Calculated properties

## ordered In₀.₂₅Al₀.₇₅P₀.₅As₀.₅ (Amm2), neutral point defect V_Al (site 1 of 2), 32-atom cell
r2SCAN results
mean outward shift of the defect site's first shell of neighbours: -0.507 Å
largest shift of a host atom: 1.996 Å

## ordered Sc₀.₁₂₅Ga₀.₅Al₀.₃₇₅N (Cm), neutral point defect Oᵢ, 32-atom cell, from the pure elements
HSE06 results
formation energy: 0.45 eV

## orthorhombic tin selenide (Pnma)
HSE06 results
calculated widest gap near the Fermi level: 1.093 eV
calculated gap between filled and empty levels: 1.093 eV
experiment: band gap = 0.9 eV (orthorhombic GeS type)

## CoNiInSb (P21), (100) surface, 19.4 Å film
HSE12s results
work function: 4.61 eV

## CdAs2 (I4122), Cr substituting for Cd, 1 in 16
PBEsol results
net spin moment of the cell: 3.985 μB
largest spin moment on one atom: 3.520 μB

## actinium oxychloride (AcOCl) (P4/nmm), (100) surface, 10.5 Å film
r2SCAN results
calculated smallest direct gap: 4.546 eV

## (001) CrB-type yttrium monosilicide surface, 17.1 Å film
r2SCAN results
density of states within about 0.2 eV of the Fermi level: 0.525 states/eV per atom

## Nb₄O₅ (P4₂/nmc), point defect Cu_Nb, 1 in 16
HSE06 results
density of states within about 0.4 eV of the Fermi level: 0.173 states/eV per atom

## (010) ordered AlAs₀.₆Sb₀.₄ surface (Cm), 6.2 Å film
PBEsol+D3 results
electron affinity: 4.96 eV

## Ba₅As₂ (P1̄)
r2SCAN+SOC results
density of states within about 0.4 eV of the Fermi level: 0.842 states/eV per atom

## CuZnRhO₄ (Imma), neutral point defect V_Cu, 28-atom cell
r2SCAN results
mean outward shift of the defect site's first shell of neighbours: 0.156 Å
largest shift of a host atom: 0.166 Å

## TiNb₅Al₂C₄ (P3m1), point defect Sn_Nb (site 2 of 5), 1 in 20
r2SCAN+D3(BJ) results
substitution energy: 4.13 eV